DFT results

Within HSE03, a thin film exposing the (10-10) face of CdSe (roughly 11 Å in thickness, outermost Se sites occupied by S) is found to have an IP of 6.22 eV.
The (11-20) surface of CdHgSSe (space group R3m) (d_slab = 8.6 Å) was studied in GGA-PBE, where its IP equals 5.67 eV.
The (11-20) surface of MgScAlO4 (space group R3m) (8.1 Å film) was studied in optB88-vdW, where its IP equals 5.78 eV.
The (0001) surface of Ti3Se4 (space group P63/m) (5.3 Å film) was studied in GGA-PBE, where its IP equals 4.53 eV.
Within GGA-PBE, the (100) surface of YNbO₄ (space group P2₁) (d_slab = 5.2 Å) is found to have an IP of 6.79 eV.
Within GGA-PBE, the (100) surface of HfO₂ (space group Pca2₁) (d_slab = 7.9 Å) is found to have an IP of 7.06 eV.
Within PBE0@PBE, the (0001) surface of beta-Si₃N₄ (space group P6₃/m) (d_slab = 7.3 Å) is found to have an IP of 7.07 eV.
A thin film exposing the (001) face of AgCl (around 11 Å in thickness) was studied in HSE06@PBE, where its IP equals 6.72 eV.
Within GGA-PBE, a sheet of BiSb3Se2Te4 is found to have an IP of 5.12 eV.
Within LDA, a two-dimensional structure of Mo₄SeS₃Te₄ (remark: doubtful) is found to have an IP of 5.94 eV.
Within HSEsol, the (101) surface of Sc2BiO4Br (space group P4/mmm) (7.2 Å film) is found to have an IP of 6.12 eV.
The (001) surface of SiS2 (space group Pa-3) (11.4 Å film) was studied in MS2 (remark: doubtful: the cells may differ in a second way, such as a distortion that only some of them made, so their differences needn't come from the stated change), where its IP equals 5.74 eV.
The (11-20) surface of CdMnTe₂ (space group R3m) (d_slab = 6.9 Å) was studied in vdW-DF2 (remark: not the ground state), where its IP equals 4.72 eV.
The (010) surface of MgCd₃S₂Se₂ (space group Cm) (d_slab = 6.3 Å) was studied in GGA-PBEsol, where its IP equals 5.83 eV.
The (11-20) surface of In2AlSb3 (space group P3m1) (4.5 Å film) was studied in GGA-PBEsol, where its IP equals 4.93 eV.
Within GGA-PBEsol, the (100) surface of In₂BSb₃ (space group Imm2) (d_slab = 4.2 Å) is found to have an IP of 4.76 eV.
The (110) surface of zinc-blende Si₀.₅Ge₀.₅ (6.0-Å-thick slab passivated with hydrogen) was studied in r²SCAN, where its IP equals 4.88 eV.
A two-dimensional structure of GaSe was studied in HSE, where its IP equals 6.25 eV.
Within LDA, the (11-20) surface of SnSi2Ge3 (space group P3m1) (6.2 Å film, hydrogen-capped) is found to have an IP of 4.58 eV.
Within LDA, the (010) surface of NaLiSb2Se4 (space group Cm) (14.3 Å film) is found to have an IP of 4.99 eV.
A neutral O vacancy (4-fold site) in a sheet of HAlO2 (32-atom cell) was studied in WC (remark: doubtful), where its IP equals 3.55 eV.
A two-dimensional structure of BiSb₃Se₃Te₃ (space group Cm) (1 monolayer) was studied in r2SCAN+D3(BJ), where its IP equals 5.30 eV.
Within HSE, the (010) surface of La3LuO6 (space group Cm) (7.7 Å film) is found to have an IP of 4.89 eV.
The (001) surface of ZrGeO₄ (space group I4₁/a) (d_slab = 5.3 Å) was studied in optB88-vdW, where its IP equals 7.50 eV.
The (11-20) surface of Li₂SbNbO₆ (space group R-3) (d_slab = 10.4 Å) was studied in rSCAN, where its IP equals 7.56 eV.
The (110) surface of HfSnS₄ (space group I4₁/a) (d_slab = 6.6 Å) was studied in WC, where its IP equals 5.38 eV.
The (110) surface of half-Heusler ScPdSb (space group F-43m) (4.4 Å film) was studied in BLYP, where its IP equals 3.72 eV.
Within HSE06@PBE, the (11-20) surface of ordered Cd₀.₅Hg₀.₅S (space group P3m1) (d_slab = 8.4 Å) is found to have an IP of 6.58 eV.
Within HSE06@PBE, the (110) surface of AlSb (space group F-43m) (d_slab = 19.8 Å) is found to have an IP of 5.13 eV. Measurements on it find an ionisation energy of 5.22 eV ((110) face).
Within LDA, a two-dimensional structure of SnBiSbTe₄ (space group R3m) (1 monolayer) is found to have an IP of 5.26 eV.
Within HSE, the (11-20) surface of ordered ZnSe₀.₅Te₀.₅ (space group P3m1) (d_slab = 6.2 Å) is found to have an IP of 6.15 eV.
The (11-20) surface of MgCdSSe (space group P3m1) (d_slab = 6.3 Å) was studied in HSE06@PBE, where its IP equals 6.78 eV.